WC run on ordered In0.5Ga0.5N in P3m1, -3% uniaxial deformation along [0001], cell otherwise fixed finished: calculated smallest direct gap = 0.513 eV; vs measured: In0.5Ga0.5N (alloy, wurtzite, P63mc): band gap = 1.75 eV (film, 295 K, optical absorption)
DFT-r2SCAN run on Pt5Li in C2/m finished: density = 18.47 g/cm³, mean distance to the nearest neighbour = 2.684 Å, lattice constant a = 12.21 Å, lattice constant b = 2.732 Å, lattice constant c = 5.436 Å, β of the conventional cell = 103.0 °